Computed values

[DFT-PBE] NiCu2Al3 [P-3m1]: atomic volume = 12.9 Å³ per atom
[DFT-PBEsol] MnFeGe [P63/mmc]: atomic volume = 11.8 Å³ per atom
[CHGNet 0.3.0 (machine-learned potential)] Ni (nickel) [Fm-3m]: atomic volume = 10.7 Å³ per atom; vs lab value: volume = 10.94 Å³/atom (diffraction)
[PET-OMat-S+D3(BJ) (machine-learned potential)] ScInN2 [P3m1], -0.75% biaxial strain in the (0001) plane: atomic volume = 14.8 Å³ per atom
[Stillinger-Weber (force field)] CdZn2S2Se [I-4m2], +1% uniaxial deformation along [100]: atomic volume = 22.7 Å³ per atom
[DFT-PBE] Ga2AlBP4 [Pm]: atomic volume = 18.3 Å³ per atom
[MACE-MPA-0 (machine-learned potential)] Ba5Si3 [I4/mcm]: atomic volume = 37.0 Å³ per atom; vs lab value: Ba5Si3 (P4/ncc): volume = 36.77 Å³/atom (diffraction)
[DFT-PBEsol] ZrTaCu2 [P4mm], (001) in-plane biaxial strain of +2%: atomic volume = 15.8 Å³ per atom
[PBE+D3] NaLaO2 [R-3m]: atomic volume = 16.2 Å³ per atom
[rigid-ion Morse (force field)] ordered Sn0.25Si0.75O2 [P2/m], (001) in-plane biaxial strain of +0.8%: atomic volume = 9.3 Å³ per atom
[DFT-PBE] ordered KTa0.5Nb0.5O3 [R3m], (11-20) in-plane biaxial strain of -1.5%: atomic volume = 13.0 Å³ per atom
[GFN1-xTB (tight binding)] Sn4Ge3C [P-43m]: atomic volume = 24.0 Å³ per atom